We ran LAK on Na2TaNbO6 (space group Pmm2) (at 9 GPa) (remark: doubtful) and found that its hole mass (harmonic mean over directions) is 1.613 m_e.

We ran MACE-MPA-0 (machine-learned potential) on GeSiO4 (space group C2/m) (at 3 GPa) and found that its volume is 8.8 Å³ per atom.

We ran PW91 on AgNi$_2$MgGe$_2$ (space group Pmn2$_1$, orthorhombic) (shear strain of +3.38% between the [100] and [010] directions) and found that its computed band gap is 0.00 eV.

When ordered SrHf$_{0.5}$Ti$_{0.5}$O$_3$ (space group I4/m, tetragonal) is calculated with DFT (PBE), the volume is 13.1 Å³ per atom.

When IrLaSi$_3$ (space group I4mm, tetragonal) ((110) in-plane biaxial strain of -0.75%) is calculated with r2SCAN meta-GGA, the volume is 18.0 Å³ per atom. Measurements on unstrained IrLaSi3 (I4mm) find a volume of 17.99 Å³/atom (diffraction).

We ran DFT-LDA on Ti$_2$La$_3$N$_3$O$_4$ (space group I$\bar{4}$m2, tetragonal) and found that its mean electron effective mass is 0.39 electron masses.

When bismuth sesquioxide (space group P$\bar{4}$2$_1$c, tetragonal) is calculated with PW91 (remark: doubtful: it includes the strain energy of another functional's geometry), the energy relative to the P21/c structure is 20.77 meV/atom.

When Al$_3$Cu$_3$Ni$_2$ (space group P$\bar{6}$m2, hexagonal) is calculated with DFT-LDA, the density of states within about 0.2 eV of the Fermi level is 0.482 states/eV per atom.